With r2SCAN+rVV10, we obtain for the (010) surface of FePt3Ni4 (Immm) (9.4 Å film) a N(E) within ~0.2 eV of EF of 0.857 states/eV per atom and a max. atomic spin moment ms of 3.543 μB.
Calculations on iodine on the sulfur site (IS) in rhombohedral CuHfNS (R-3m) (1-in-8 replacement) with HSE06 hybrid DFT yield a theoretical largest energy gap near the Fermi level of 1.301 eV and a theoretical E_gap (HOMO-LUMO) of 0.000 eV.
With PET-OMat-S (machine-learned potential), we obtain for orthorhombic sodium tetrachlorogallate (P2_12_12_1) a formation enthalpy of -1.6 eV/atom.
Calculations on FeCoNi5Pt (Immm) with rVV10 yield a net magnetization of 1.0 Bohr magnetons per atom.
Calculations on a neutral vacancy on the titanium sublattice (VTi) (6-fold site) in rhombohedral intermetallic Ti7Al6 (R-3m) (Al-rich environment, 52 atoms per supercell) with BEEF-vdW (remark: doubtful: it includes the strain energy of another functional's geometry) yield an E_f of 0.6 eV.
With HSE06+D3, we obtain for rhombohedral Hf4Te3SeH4I4 (R3m) an E_mix (ref. HfTeHI and HfSeHI, both R3m) of 1.507 meV atom⁻¹.
With r2SCAN meta-GGA, we obtain for monoclinic NiFe2Se4 (nickel iron selenide) (C2/m) (remark: doubtful) a V/N of 18 A^3/atom.
Calculations on a two-dimensional crystal of orthorhombic ordered MoS0.5Te1.5 (Pmn2_1) (2-layer) with HSE06 hybrid DFT (remark: doubtful) yield an ionization potential (IP) of 4.6 eV.
Calculations on tetragonal AuGa2Se4 (gold gallium selenide) (P-42m) with r2SCAN meta-GGA yield a N(E) within ~0.4 eV of EF of 0.441 states/eV per atom.
With PET-MAD-S 1.6 (machine-learned potential), we obtain for the (11-20) surface of HfNbCN (P3m1) (4.7 Å film) a surface energy σ of 3.1 J/m².
With GGA-PBEsol, we obtain for a (100) slab of tetragonal BaMnFeAs2 (barium manganese iron arsenide) (I-4m2) (film 5.9 angstroms in thickness) a surface energy σ of 1.2 J/m².
Calculations on tetragonal intermetallic Ir2PtAl2Co (I4/mmm) with PET-OMat-S (machine-learned potential) yield a Hill-averaged shear modulus GH of 71.65 GPa, a VRH Young's modulus of 193.0 GPa, a Γ-point frequency of the computational cell's topmost phonon branch of 356.8 1/cm, an E_mix (ref. Ir2PtAl3 and Ir2PtCo3, both P4/mmm) of 33.63 meV atom⁻¹, a Hill-averaged Poisson ratio of 0.346 and an isotropic aggregate VP of 4.683 km s⁻¹.
With r2SCAN+D3(BJ)-ATM, we obtain for a (010) slab of orthorhombic K2AuAgO4 (potassium gold silver oxide) (Amm2) (film 10.7 angstroms in thickness) (remark: doubtful: it includes the strain energy of another functional's geometry) a surface energy σ of 0.3 J/m².
Calculations on tin on the phosphorus site (SnP) in rhombohedral Al2NP (R3m) (1-in-7 replacement) with rVV10 (remark: doubtful: the moment doesn't fit the electron count, so bands are partly filled on this k-mesh) yield a cell spin magnetic moment of 0.862 μB and a max. atomic spin moment ms of 0.035 μB.
Calculations on monoclinic Sb2AsTeS (C2/m) with r2SCAN+D3(BJ) yield a theoretical density of 5.742 g/cc, an average nearest-neighbor distance ⟨dNN⟩ of 2.569 Å, a unit-cell parameter a of 11.34 Å, a b lattice parameter of 4.071 Å, a c-axis lattice parameter of 13.08 Å and a lattice angle β of the conventional cell of 113.7 deg.
Calculations on monoclinic TaTe2Br2 (C2/m) with GGA-PBEsol (remark: without LO-TO splitting) yield a highest Γ-point phonon frequency of 217 1/cm.
With HSE06 hybrid DFT, we obtain for Ni substituting for Si in Lu2Si2O7 (C2/m) (1 in 6) a theoretical largest energy gap near the Fermi level of 2.512 eV, a theoretical E_gap (HOMO-LUMO) of 1.581 eV, a cell spin magnetic moment of 4 μB and a max. atomic spin moment ms of 2.214 μB. Measurements on undoped Lu2Si2O7 (C2/m) find an optical gap of 7.15 eV (10 K, exciton peak in synchrotron VUV luminescence excitation).
With GGA-PBEsol, we obtain for Mo substituting for Ti (site 1 of 2) in D024 TiPt3 (P63/mmc) (1 in 8) a substitutional energy of 2.7 eV.
With GGA-PBEsol, we obtain for trigonal intermetallic Mg6IrPd2 (P-3m1) a V/N of 17 A^3/atom.
Calculations on a neutral iron antisite on the nickel site (FeNi) in trigonal intermetallic FeNi2 (P-3m1) (calculated in a cell of 27 atoms) with OFR2 yield a N(E) within ~0.4 eV of EF of 0.970 states/eV per atom, a spin polarization near the Fermi level of -56.62 %, a cell spin magnetic moment of 36.88 μB and a max. atomic spin moment ms of 2.813 μB.
With r2SCAN meta-GGA, we obtain for a tetragonal intermetallic MgAuZn2(100) slab (I-4m2) (film 12.2 angstroms in thickness) a surface energy σ of 1.0 J/m².
With mBEEF, we obtain for a neutral yttrium antisite on the aluminum site (YAl) (11-fold site) in tetragonal intermetallic YRhAl5 (P4/mmm) (calculated in a cell of 56 atoms) (remark: doubtful) a N(E) within ~0.4 eV of EF of 0.265 states/eV per atom.
Calculations on sulfur on the selenium site (SSe) (site 1 of 2) in tetragonal La5AgSe8 (lanthanum silver selenide) (I-4) (1-in-16 replacement) with rev-vdW-DF2 yield a theoretical largest energy gap near the Fermi level of 1.385 eV and a theoretical E_gap (HOMO-LUMO) of 1.385 eV.
With GGA-PBEsol, we obtain for a (11-20) slab of trigonal SrCu2Se2 (strontium copper selenide) (P-3m1) (film 6.2 angstroms in thickness) a surface energy σ of 0.4 J/m².
With PBEsol+U, we obtain for a neutral U vacancy in Cs2UO2Cl4 (C2/m) (36-atom cell) a theoretical largest energy gap near the Fermi level of 1.670 eV and a theoretical E_gap (HOMO-LUMO) of 0.609 eV.
Calculations on monoclinic Rb2Be8AsP5 (P2/m) with CAM-B3LYP yield a theoretical VBM–CBM gap of 4.0 eV.
With optB88-vdW, we obtain for tin on the gallium site (SnGa) in tetragonal GaAl2AsSb2 (I-4m2) (1-in-5 replacement) a theoretical largest energy gap near the Fermi level of 0.304 eV and a theoretical E_gap (HOMO-LUMO) of 0.000 eV.
With HISS, we obtain for cubic intermetallic Sc2IrAg (Fm-3m) a N(E) within ~0.4 eV of EF of 0.432 states/eV per atom.
Calculations on platinum on the zinc site (PtZn) in zinc-blende ZnSe (F-43m) (1-in-16 replacement) with HSE06 hybrid DFT yield a cell spin magnetic moment of 2 μB and a max. atomic spin moment ms of 0.955 μB.
Calculations on a tetragonal intermetallic Nb2Ru(001) slab (I4/mmm) (film 9.6 angstroms in thickness) with HSE06 hybrid DFT yield a vacuum work function of 4.1 eV.
With DFT-LDA, we obtain for the (110) surface of Zr4N (Cmce) (8.4 Å film) a vacuum work function of 2.7 eV.
With GGA-PBEsol, we obtain for ZrTiPd (I4mm) a theoretical VBM–CBM gap of 0.0 eV.